{"formula": "K2PdAs2", "sg": "Cmcm", "case": "(100) face, 13.2 Å film", "xc": "HSE", "ionization energy [eV]": 3.21}
{"formula": "GeSn2SiO8", "sg": "P2/m", "xc": "r²SCAN", "bulk modulus K [GPa]": 243}
{"formula": "Al2B3As5", "sg": "R3m", "case": "(11-20) face, 7.2 Å film", "xc": "PBE+D3(BJ)", "electron affinity (EA) [eV]": 4.32}
{"formula": "InGaAl3As5", "sg": "R3m", "case": "(11-20) surface, 8.2 Å film", "xc": "HSE", "theoretical smallest direct gap [eV]": 2.080}
{"formula": "Fe4Co", "sg": "I4/m", "case": "(110) face, 4.4 Å film", "xc": "GGA-PBEsol", "electronic DOS in a window of about ±0.2 eV centered on the Fermi energy [states/eV per atom]": 1.145, "near-EF spin polarization [%]": -66.29, "maximum spin magnetic moment on a single atom [Bohr magnetons]": 2.885}
{"formula": "Ba3Pd6P3Sb2As", "sg": "Cm", "xc": "PET-OMAD-S (machine-learned potential)", "Hill shear modulus [GPa]": 26.27, "Young's modulus (Voigt–Reuss–Hill average) [GPa]": 68.39, "highest Gamma-point phonon wavenumber of the calculated cell [cm⁻¹]": 286.7, "E_mix (ref. BaPd2PAs and BaPd2PSb, both P4mm) [meV atom⁻¹]": 4.838}
{"formula": "Sr2ZrTiO6", "sg": "I4/m", "case": "(100) face, 11.4 Å film", "xc": "r²SCAN", "ionization energy [eV]": 6.35}
{"formula": "vanadium(IV) oxide(R)", "case": "W replacing vanadium (W_V), 1 in 8", "xc": "GGA-PBE", "lattice constant a [Å]": 4.614, "lattice constant c [Å]": 2.887, "mean dopant-site bond length (CN = 6) [Å]": 1.933, "atomic volume change ΔΩ/Ω0 [%]": 3.117}
{"formula": "Na4Se5S", "sg": "Cm", "xc": "r²SCAN+rVV10", "remark": "doubtful", "electron band mass [m_e]": 0.43}
{"formula": "Sr2PbMgNb2O9", "sg": "P-3m1", "xc": "GGA-PBE", "single-crystal elastic constant C44 [GPa]": 70.32, "highest Gamma-point phonon wavenumber of the calculated cell [cm⁻¹]": 804.9, "νH": 0.267, "polycrystalline longitudinal sound velocity [km/s]": 6.181, "aggregate shear-wave velocity VS [km/s]": 3.488, "Debye temperature from elastic constants [K]": 488.1}
{"formula": "Ge2SiN4", "sg": "Cc", "case": "neutral N vacancy (V_N) (site 2 of 4), 28-atom cell, from the pure elements", "xc": "revPBE+D3", "remark": "doubtful: it includes the strain energy of another functional's geometry", "formation enthalpy [eV]": 3.21}
{"formula": "VHfZrNbO8", "sg": "I-4", "xc": "r²SCAN", "average volume per atom [Å3/atom]": 10.8}
{"formula": "D88 pentavanadium trisilicide", "case": "W replacing vanadium (W_V) (8-fold site), 1 in 20", "xc": "GGA-PBE", "lattice constant a [Å]": 7.129, "lattice constant c [Å]": 4.864, "mean dopant-site bond length (CN = 8) [Å]": 2.529, "atomic volume change ΔΩ/Ω0 [%]": 0.977}
{"formula": "BiSb3Te6", "case": "I substituting for Te (site 3 of 6) in a sheet, 1 in 18", "xc": "PBE+D3(BJ)", "remark": "doubtful", "electron work function [eV]": 4.29}
{"formula": "Ru2CoCuAl2", "sg": "Cmmm", "xc": "MACE-MPA-0 (machine-learned potential)", "ΔHf [eV atom⁻¹]": -0.30}
{"formula": "In4AlGaSb6", "sg": "Pm", "xc": "MACE-MPA-0 (machine-learned potential)", "Hill shear modulus [GPa]": 19.39, "Young's modulus (Voigt–Reuss–Hill average) [GPa]": 50.68, "highest Gamma-point phonon wavenumber of the calculated cell [cm⁻¹]": 282.5, "E_mix (ref. In2GaSb3 and In2AlSb3, both Pm) [meV atom⁻¹]": -0.014, "νH": 0.307, "HV (empirical estimate) [GPa]": 2.928}
{"formula": "Pb2SeS", "case": "sheet", "xc": "GGA-PBEsol", "harmonic mean of the directional hole effective masses [m_e]": 0.132}
{"formula": "Sc2TaNbO8", "sg": "I-4", "xc": "r²SCAN", "ΔHf [eV atom⁻¹]": -3.42}
{"formula": "beta-GaAlO3", "case": "(001) face, 22.2 Å film", "xc": "HSE06@PBE", "theoretical smallest direct gap [eV]": 3.756, "expt.": "GaAlO3 (alloy, R-3c): band gap 6.45 eV (film, XPS energy-loss onset)"}
{"formula": "NaLiAl2Se4", "sg": "C222_1", "case": "(010) face, 9.6 Å film", "xc": "HSE06@PBE", "theoretical smallest direct gap [eV]": 2.060}
{"formula": "Ba3Al2Si2", "sg": "Immm", "case": "(010) face, 5.0 Å film", "xc": "r²SCAN", "theoretical band-gap energy [eV]": 0.00}
{"formula": "HfZr2TiN2", "sg": "Amm2", "case": "(010) face, 7.6 Å film", "xc": "GGA-PBEsol", "nearest-neighbor distance averaged over all atoms [Å]": 2.147, "film thickness (nucleus to nucleus) [Å]": 6.569, "shortest nearest-neighbor distance [Å]": 2.100}
{"formula": "Pb3SnI8", "sg": "P2/m", "xc": "DFT-LDA", "remark": "doubtful: it includes the strain energy of another functional's geometry", "ΔHf [eV atom⁻¹]": -0.91}
{"formula": "MgIn2S4", "sg": "Fd-3m", "xc": "r²SCAN", "mean high-frequency relative permittivity": 5.644}